Computed values

compound & space group & system & theory & remark & result & measured \\
\hline
Hf2SSe2Te & Cm & +2.4% uniaxial strain along [001], other dimensions held & PBE+D3(BJ) & - & strain energy per atom 4.214 meV/atom; applied uniaxial stress (σ > 0 for tension) 2.450 GPa & - \\
ZrSi5N8 & Pm & - & GFN1-xTB (tight binding) & - & orientationally averaged effective hole mass (harmonic average) 2.111 m0; arithmetic mean of the Voigt and Reuss shear moduli 52.44 GPa; Young's modulus (Voigt–Reuss–Hill average) 141.2 GPa; ν_VRH 0.346; longitudinal wave velocity of the polycrystalline aggregate 8.109 km s⁻¹ & - \\
InGaAlP3 & Cm & - & PBE0@PBE & - & calculated direct band gap 3.068 eV & - \\
β-sodium disulfide & - & (0001) in-plane biaxial strain of +3% & GLLB-SC & doubtful & orientationally averaged effective hole mass (harmonic average) 1.361 m0 & - \\
W3MoS8 & - & sheet, +2% uniaxial strain in its plane, at right angles to a shortest lattice vector & HSE06@PBE & - & valence band maximum below the vacuum level 5.9 eV & - \\
NaBaZrBiO6 & F-43m & +0.5% biaxial strain in the (001) plane & HSE06@PBE & - & calculated direct band gap 3.095 eV & - \\
Au3Pd2Cu2Al2 & P3m1 & uniaxial ε_[0001] = +1.5%, ε_⊥ = 0 & PBEsol & - & mean nearest-neighbour (NN) spacing 2.593 Å; minimum distance from Au to its nearest neighbors 2.570 Å; distance from gold to the furthest atom in its first coordination sphere 3.139 Å & - \\
NaY2FeO6 & R-3 & [0001] axis strained uniaxially by +3% & PET-OMat-S (machine-learned potential) & - & mean atomic volume 13 Å³ per atom & - \\
SnO2 (tin dioxide) & P4_2/mnm & in the TiO2 lattice & PBEsol & - & lowest zone-center optical phonon frequency (negative if imaginary) -176.4 cm⁻¹; mean electronic dielectric constant ε_∞ 3.823; directionally averaged long-wavelength refractive index 1.955; Δn (n_e − n_o) 0.048 & unstrained SnO2 (P42/mnm): refractive index 2.09 (at 589 nm); unstrained SnO2 (cassiterite (rutile), P42/mnm): size of the birefringence 0.097 (at 589 nm); unstrained SnO2 (rutile, P42/mnm): electronic permittivity 3.92 (low temperature) \\
T2-Ta5B2Si & I4/mcm & - & PET-OMat-S (machine-learned potential) & - & arithmetic mean of the Voigt and Reuss shear moduli 174.0 GPa; Young's modulus (Voigt–Reuss–Hill average) 421.9 GPa; c11 479.4 GPa; c12 111.0 GPa; c13 143.5 GPa; c33 444.9 GPa & - \\
LiPS3 & C2/m & [010] axis strained uniaxially by +2% & PBE & - & cell length a 11.29 Å; b lattice parameter 7.312 Å; lattice parameter c 6.651 Å; density ρ 2.010 g/cc; mean nearest-neighbour (NN) spacing 2.151 Å; minimum distance from P to its nearest neighbors 1.996 Å & LiPS3 (C2/m): a = 11.116, b = 7.007, c = 6.525 Å (powder diffraction, on the paper's own axes) \\
In2NAs & P-4m2 & - & PBE & - & enthalpy of formation 0.1 eV per atom & - \\